Computed values

According to PBEsol, the (110) surface of CoMn (Pm-3m) (7.9 Å film) has a surface energy of 2.8 J m⁻². According to LDA, monoclinic Co₃Ni₃Sn₄TeS₃ (Cm) has a DOS within ~0.4 eV of EF of 0.663 states/eV per atom. At the LDA level, a N-for-O substitution (N_O) in tetragonal NbOCl₃ (P4̄2₁m) (25% N) shows a M_tot per cell of 1 μB and a largest atomic spin magnetic moment of 0.300 μB. At the r²SCAN+D3(BJ) level, rhombohedral In₂CS (R3m) shows a calculated band gap of 0.0 eV. According to PBEsol, a (11-20) film of CdZnS₂ (about 8 Å thick (on the ordered crystal's own axes), with Se for the outermost S) has an electron affinity χ of 3.9 eV. According to r2SCAN, a neutral Ge vacancy (next to 1 Ge and 3 Si) in Ge3Si5 (Cmm2) (32-atom cell) has a mean outward relaxation of the nearest neighbours around the defect of -0.283 Å and a maximum host-atom displacement Δr_max of 0.471 Å. According to PBE, galena (PbS) (Fm-3m) has a V/N of 27 Å^3/atom. When it is measured, the volume is 26.06 Å³/atom (250 K, diffraction). At the r2SCAN level, L12 Pd₃Au (Pm3̄m) shows a V/N of 16 Å^3/atom. At the PBEsol level, NaLiNb2O6 (C2/c) shows a calculated band gap of 3.8 eV. At the PBE level, a Ta-for-Nb substitution (Ta_Nb) in a sheet of NbSSe (under +1% of biaxial strain in its plane, 25% Ta) shows a height difference Δz between the highest and lowest atoms of 3.302 Å, an average of the 6 shortest interatomic distances from the doping site of 2.551 Å and a relative change in area per atom of 0.000 %. At the PBEsol+D3 level, the tetragonal AlB₂N₃ (100) surface (I4̄m2) (4.1 Å film) (remark: doubtful: it includes the strain energy of another functional's geometry) shows a surface energy of 3.2 J m⁻². According to PBE, tetragonal HfZrN₂ (P4/mmm) has a D_calc of 10.34 g/cm3, a mean nearest-neighbour distance of 2.286 Å, a mean nearest-neighbour (NN) distance of hafnium for a coordination number of 6 of 2.286 Å and a mean nearest-neighbour (NN) distance of zirconium for a coordination number of 6 of 2.286 Å. At the HSE06@PBE level, a sheet of gamma-InSe (3 layers) shows a calculated band gap of 1.3 eV. Experiment gives InSe (layered, R3m) an optical gap of 1.73 eV (few layers, 3 layers, 8 K, photoluminescence). According to r²SCAN+D3(BJ)-ATM, the rhombohedral GaAl₇ (112̄0) surface (R3̄m) (4.1 Å film) has a density of states at the Fermi level of 0.415 states/eV per atom. At the PBE level, orthorhombic TiC₂O₆ (C222) shows a mean clamped-ion dielectric constant of 3.931. According to PBEsol, the orthorhombic FeCo₃ (110) surface (Pmmm) (4.0 Å film) has a DOS within ~0.2 eV of EF of 1.316 states/eV per atom, a spin polarization near the Fermi level of -66.91 % and a largest atomic spin magnetic moment of 2.680 μB.